compound, space group, system, method, atomic volume [Å³/atom], observed
tetragonal ReAgAl, "P4/nmm, No. 129", -, DFT (PBE), 15.7, -
cubic Cu4TeS3, "P-43m, No. 215", -, r2SCAN+rVV10, 18.6, -
Cu2ZnAl2, P-3m1, -, DFT (PBEsol), 14.3, -
hexagonal La3MgAlSe7, "P63, No. 173", -, DFT (r2SCAN), 26.3, -
cubic SbAs, "Fm-3m, No. 225", -, r2SCAN+rVV10, 24.1, SbAs (R-3m): volume = 25.35 Å³/atom (diffraction)
Bi3Te2S, P-3m1, -, r2SCAN+rVV10, 32.3, -
tetragonal Hf2Ta5Pd, "P4/mmm, No. 123", -, DFT (PBE), 18.7, -
T′-La2PdO4, -, -, DFT (r2SCAN), 14.9, volume = 14.82 Å³/atom (diffraction)
tetragonal RbNbMoO6, "P41, No. 76", -, DFT (r2SCAN), 15.9, -
Ba2PdWO6, I4/m, -, DFT (r2SCAN), 14.3, -
ZnBeTe2, Pmc21, -, r2SCAN+rVV10, 25.2, -
Lu4TcTe2, I4/mcm, -, r2SCAN+rVV10, 27.2, -
tetragonal NaSbN2, "I-42d, No. 122", spin polarisation off, DFT (r2SCAN), 15.4, -
orthorhombic YPaIr2Ge4, "Immm, No. 71", -, DFT (PBEsol), 18.8, -
orthorhombic RbYMo2O8, "Pbcn, No. 60", -, DFT (r2SCAN), 16.3, -
orthorhombic Ca2AsH, "Cmcm, No. 63", -, hybrid DFT (HSE06), 21.2, -
orthorhombic CsRbLi2O2, "Immm, No. 71", -, DFT (r2SCAN), 23.0, -
monoclinic Hg2InSe3I, "P21, No. 4", -, DFT (r2SCAN), 31.7, -
rhombohedral MoO2F2, "R3, No. 146", -, DFT (r2SCAN), 16.5, -
rhombohedral Ti3MoRe, "R3m, No. 160", -, DFT (r2SCAN), 15.8, -
Ba3SiO, P63/m, -, hybrid DFT (HSE06), 30.9, -
tetragonal AcTeBr, "P4/nmm, No. 129", -, DFT (r2SCAN), 33.6, -
elpasolite Cs2KInF6, -, -, DFT (r2SCAN), 19.9, -
orthorhombic CuS, "Amm2, No. 38", -, DFT (r2SCAN), 16.8, CuS (P63/mmc): volume = 17.01 Å³/atom (diffraction)